First-principles data

HSE06 predicts that TaPt2Cu in #47 (remark: without LO-TO splitting) has an ω_max(Γ) of 194 cm^-1.

BEEF-vdW gives LiZrRhSi in #216 (remark: without LO-TO splitting) an ω_max(Γ) of 462 cm^-1.

rVV10 gives PH4Br in #129 (+1.5% shear, axes [100] and [001]) (remark: without LO-TO splitting) an ω_max(Γ) of 2378 cm^-1.

HSE06 predicts that BaNi2As2 in #164 (remark: without LO-TO splitting) has an ω_max(Γ) of 293 cm^-1. As measured, BaNi2As2 (tetragonal ThCr2Si2-type, I4/mmm) has a highest zone-centre phonon of 235.2 cm⁻¹ (single crystal, 300 K, polarised Raman scattering).

r²SCAN predicts that Ni2Ge in #194 (ε_biax = +1% in the (0001) plane) (remark: without LO-TO splitting) has an ω_max(Γ) of 281 cm^-1.

PBEsol gives Cu2HgGeS2Te2 in C2 (-1% biaxial strain in the (010) plane) (remark: without LO-TO splitting) an ω_max(Γ) of 337 cm^-1.

PBEsol gives YN in P63/mmc (remark: without LO-TO splitting) an ω_max(Γ) of 438 cm^-1.

LDA+SOC gives MgSc2GeO6 in #164 ((0001)-plane biaxial strain: +1.6%, cell clamped out of plane) (remark: doubtful: differences from other cells or methods may come from unequal k-meshes, smearings or other settings; without LO-TO splitting) an ω_max(Γ) of 768 cm^-1.